Within r²SCAN, ZnCu2SiTe4 in P-42c, no. 112 is found to have a cell volume per atom of 26.6 Å3/atom.
In experiments on InAgTe2 (I-42d), the volume is 33.02 Å³/atom (diffraction). Within GGA-PBE, InAgTe2 in I-42d, no. 122 is found to have a cell volume per atom of 35.1 Å3/atom.
As measured, Sr (Fm-3m) has a cohesive energy of 39 kcal/mol, or 1.69 eV per atom (0 K, sublimation energy). As measured, Sr (α, fcc, Fm-3m) has a density of 2600 kg/m³ (293 K). Sr in Fm-3m, no. 225 (spin-restricted) was studied in r2SCAN+rVV10, where its volumetric mass density equals 2.61 g cm⁻³, its cohesive energy Ec equals 1.94 eV per atom and its N(EF) equals 1.52 per eV per atom.
Within r2SCAN+U, Ra2HfWO6 in I4/mmm is found to have a net spin moment of 0.00 μB per atom.
VNbF6 in Fm-3m, no. 225 was studied in r²SCAN, where its E_f equals -3.19 eV per atom.
Within r²SCAN, BeCaPCl in P-3m1, no. 164 is found to have a volumetric mass density of 2.35 g cm⁻³, a signed distance to the hull of all other phases (positive above) of 36 meV/atom and a cohesive energy Ec of 4.17 eV per atom.
Within r²SCAN, AlZn2CsTe4 in Ama2, no. 40 is found to have a volumetric mass density of 4.60 g cm⁻³ and a cohesive energy Ec of 2.77 eV per atom.
Within an independent-particle absorption spectrum (r2SCAN, shifted to G0W0's gap), CaNa2H4 in Cmmm, no. 65 (gap: G0W0, wavelength: 589, thickness: 500) is found to have a calculated optical absorption edge minus bandgap of 1.18 eV, a difference in optical absorption threshold between polarizations of 1.79 eV, an α(589 nm) of 0.00 per μm, a maximum theoretical power conversion efficiency (PCE) of a solar absorber layer 500 nm thick of 0.0 %, a refractive index n (λ = 589 nm) of 1.65 and a birefringence at a wavelength of 589 nm of 0.045.